First-principles data

B3LYP gives EuIr2Si2 [I4/mmm] a cell volume per atom of 18.1 Å3/atom. Measurements on it find a volume of 16.78 Å³/atom (diffraction).
PBEsol gives hexagonal MnPtGa [P63/mmc] a cell volume per atom of 14.3 Å3/atom. Experiment gives it a volume of 15.08 Å³/atom (diffraction).
PBE gives tetragonal Ge3Nb5 a cell volume per atom of 16.9 Å3/atom.
PBE predicts that InKS2 [C2/c] has a cell volume per atom of 29.3 Å3/atom. In the lab, InKS2 (C2/c) shows a volume of 27.91 Å³/atom (diffraction).
revTPSS predicts that wurtzite CdS [P63mc] has a cell volume per atom of 25.6 Å3/atom. Experiment gives it a volume of 25.12 Å³/atom (diffraction).
OFR2 gives Lu5Sn3 [P63/mcm] a cell volume per atom of 25.6 Å3/atom.
MACE-MPA-0 (a learned potential that was trained on PBE), at its own relaxed structure and not DFT's gives alpha-manganese arsenide a cell volume per atom of 16.5 Å3/atom. Measurements on MnAs (Pnma) find a volume of 16.73 Å³/atom (diffraction).
PBEsol gives cubic GaMo4S8 a cell volume per atom of 17.4 Å3/atom. When GaMo4S8 (F-43m) is measured, the volume is 17.77 Å³/atom (diffraction).
HSEsol gives zircon-type yttrium arsenate [I41/amd] a cell volume per atom of 12.8 Å3/atom. Experiment gives it a volume of 12.40 Å³/atom (diffraction).
PBE+D3 gives gallium arsenide (GaAs) a cell volume per atom of 22.8 Å3/atom. In the lab, it shows a volume of 22.59 Å³/atom (diffraction).
HSEsol predicts that KSb [P21/c] has a cell volume per atom of 37.3 Å3/atom. As measured, KSb (P21/c) has a volume of 37.95 Å³/atom (diffraction).
revPBE+D3 gives D024 TiPd3 [P63/mmc] a cell volume per atom of 14.2 Å3/atom. Experimentally, TiPd3 (Pm-3m) has a volume of 13.94 Å³/atom (diffraction).
optB88-vdW gives thallium gallium telluride (TlGaTe2) [I4/mcm] a cell volume per atom of 31.7 Å3/atom. Experiment gives it a volume of 30.48 Å³/atom (diffraction).
PBE+D3 predicts that Ba2S4Zr [I4/mmm] has a cell volume per atom of 27.3 Å3/atom.
optB86b-vdW gives lutetium monosilicide (LuSi) [Cmcm] a cell volume per atom of 19.7 Å3/atom.
HSE06 gives rock-salt CrN [Fm-3m] a cell volume per atom of 8.9 Å3/atom. Measurements on it find a volume of 8.92 Å³/atom (diffraction).
BEEF-vdW predicts that I5LaO16V [P21/c] has a cell volume per atom of 16.6 Å3/atom. In the lab, I5LaO16V (P21/c) shows a volume of 15.52 Å³/atom (293 K, diffraction).
HSEsol gives CsCl-type CsI [Pm-3m] a cell volume per atom of 46.7 Å3/atom. In the lab, it shows a volume of 47.62 Å³/atom (diffraction).
PBE predicts that C15 Mo2Zr has a cell volume per atom of 18.4 Å3/atom. As measured, it has a volume of 18.36 Å³/atom (diffraction).
r²SCAN0 predicts that B2 HfRh has a cell volume per atom of 17.4 Å3/atom. In experiments on it, the volume is 16.80 Å³/atom (diffraction).
vdW-DF-cx gives CdCs2Se8Sn3 [P212121] a cell volume per atom of 32.7 Å3/atom. In experiments on CdCs2Se8Sn3 (P212121), the volume is 33.44 Å³/atom (293 K, diffraction).
PBE gives rhombohedral bismuth triiodide [R-3] a cell volume per atom of 51.8 Å3/atom. In the lab, it shows a volume of 42.23 Å³/atom (diffraction).
optB86b-vdW gives trigonal cesium nitrate a cell volume per atom of 17.3 Å3/atom. When CsNO3 (P31) is measured, the volume is 18.00 Å³/atom (diffraction).
PBEsol gives indium(III) bromide (InBr3) [C2/m] a cell volume per atom of 32.6 Å3/atom. In the lab, it shows a volume of 30.33 Å³/atom (diffraction).